orthorhombic DySBr (Pmmn, no. 59), (001) facet, top layer Br, then Dy, from the bulk band edges by r2SCAN+rVV10 (remark: 4f levels left out) -> CBM depth below vacuum 4.00 eV
monoclinic AlLiNa₂F₆ (P2₁/c, no. 14), (010) facet, top layer F, then F, from the bulk band edges by DFT-HSE06 -> CBM depth below vacuum 0.96 eV
Co3V2O8 (Cmc21), (110) surface, ending in O over half a plane of O and CoVO, from the bulk band edges by DFT-HSE06 -> CBM depth below vacuum 4.70 eV
trigonal Ru₂BiO₆ (P3̄1m, no. 162), (0001) facet, top layer 3 O, then 2 Ru, from the bulk band edges by DFT-r2SCAN -> CBM depth below vacuum 7.72 eV
monoclinic ammonium heptafluoroprotactinate ((NH₄)₂PaF₇) (P2₁/c, no. 14), (001) facet, top layer a half layer of H, then H, from the bulk band edges by DFT-HSE06 -> CBM depth below vacuum 2.69 eV
Ruddlesden-Popper Sr3Fe2O6 (I4/mmm), (103) surface, ending in 2 O over Fe and Sr, from the bulk band edges by r2SCAN+U -> CBM depth below vacuum 2.49 eV
monoclinic TiUBaO₆ (P2₁/c, no. 14), (100) facet, top layer Ba, then O, from the bulk band edges by DFT-HSE06 -> CBM depth below vacuum 2.47 eV
Cu2ZnSnSe3S (P1), (1-10) surface, ending in ZnSe over CuSe, from the bulk band edges by DFT-HSE06 -> CBM depth below vacuum 5.23 eV
FePO4 (Cmcm), (010) surface, ending in half a plane of Fe over 2 O, from the bulk band edges by r2SCAN+U -> CBM depth below vacuum 6.70 eV
wurtzite zinc oxide, (101̄0) facet, top layer ZnO, then ZnO, from the bulk band edges by DFT-r2SCAN -> CBM depth below vacuum 4.94 eV; vs observed: electron affinity = 4.6 eV ((10-10) face)
rhombohedral holmium aluminum borate (HoAl₃(BO₃)₄) (R32, no. 155), (011̄2) facet, top layer O, then AlBO (out of HoAlB₂O₂), O and O, from the bulk band edges by DFT-r2SCAN (remark: 4f levels left out) -> CBM depth below vacuum 1.45 eV
orthorhombic sodium iron trifluoride (NaFeF₃) (Cmcm, no. 63), (130) facet, top layer NaF, then 2 F, from the bulk band edges by r2SCAN+U -> CBM depth below vacuum 1.04 eV
BaZnOS (Cmcm), (010) surface, ending in S over Ba, from the bulk band edges by DFT-HSE06 -> CBM depth below vacuum 2.82 eV
rhombohedral IrSrBa₃O₆ (R3̄c, no. 167), (022̄1) facet, top layer O, then BaSrO (out of BaSrO₂) and O, from the bulk band edges by DFT-HSE06 -> CBM depth below vacuum 1.76 eV
rhombohedral magnesium selenide (MgSe) (R3m, no. 160), (011̄2) facet, top layer a half layer of Mg, then Se and Se, from the bulk band edges by DFT-HSE06 -> CBM depth below vacuum 3.32 eV
rhombohedral molybdenum trifluoride (MoF₃) (R3̄c, no. 167), (101̄4) facet, top layer F, then MoF, from the bulk band edges by r2SCAN+U -> CBM depth below vacuum 3.15 eV